Calculated properties

Task: estimate the r²SCAN+D3(BJ) result for C$_{14}$H$_{8}$S$_{6}$ (space group No. 14) (remark: without LO-TO splitting).
Answer: highest Γ-point phonon frequency 3262 cm⁻¹

Q: What does DFT-r2SCAN give for CuZnP$_{2}$O$_{7}$ (space group No. 15)?
A: The mass per unit volume is 4.234 g/cm³, the average nearest-neighbor distance is 1.604 angstrom, the a-axis lattice constant is 9.533 angstrom, the b is 8.195 angstrom, the c is 6.704 angstrom and the lattice parameter β (conventional cell) is 114.9 deg.

Q: What does SOGGA give for Nb$_{3}$FeCu (space group No. 69)?
A: The density of states within about 0.2 eV of the Fermi energy is 1.215 states/eV per atom.

Q: What does HSE06+D3 give for C$_{3}$I$_{3}$N$_{3}$ (space group No. 167)?
A: The computed E$_{gap}$ is 3.93 eV.

Task: estimate the DFT-PBEsol result for CaLa$_{3}$Te$_{4}$ (space group No. 65).
Answer: formation energy per atom -1.59 eV per atom

Q: What does PET-MAD-S 1.6 (machine-learned potential) give for β-FeSi$_{2}$ (biaxial ε$_{∥}$ = +1.5%, (100) plane)?
A: The average volume per atom is 12.4 Å³/atom.
Experimentally, unstrained FeSi2 (Cmce) has a volume of 12.54 Å³/atom (diffraction).

Task: estimate the SCAN+rVV10 result for GaAlSe$_{2}$ (space group No. 140).
Answer: average volume per atom 23.3 Å³/atom

Task: estimate the r²SCAN+rVV10 result for gamma-GaSe.
Answer: average volume per atom 24.6 Å³/atom
In experiments on GaSe (P63/mmc), the volume is 24.24 Å³/atom (diffraction).

Task: estimate the DFT (LDA) result for LiLuNiPb (space group No. 216).
Answer: hole effective mass (harmonic mean over directions) 0.248 m₀

Q: What does HSE03 give for rock-salt InTe (+2% [110] uniaxial strain, lateral dimensions fixed)?
A: The computed E$_{gap}$ is 0.00 eV.
In the lab, unstrained InTe (tetragonal TlSe-type, I4/mcm) shows a band gap of 0.4 eV (77 K, scanning tunnelling spectroscopy).

Q: What does DFT-r2SCAN give for AlGaN$_{2}$ (space group No. 156) (+2.4% [11$\bar{2}$0] uniaxial strain, lateral dimensions fixed)?
A: The computed E$_{gap}$ is 2.69 eV.

Task: estimate the MACE-MPA-0 (machine-learned potential) result for LaFe$_{2}$Pb (space group No. 194).
Answer: elastic stiffness coefficient c$_{44}$ 16.17 GPa, ν$_{VRH}$ 0.342, isotropic aggregate V$_{P}$ 3.103 km/s, S-wave velocity of the polycrystalline material 1.522 km/s and θ$_{D}$^el 179.8 K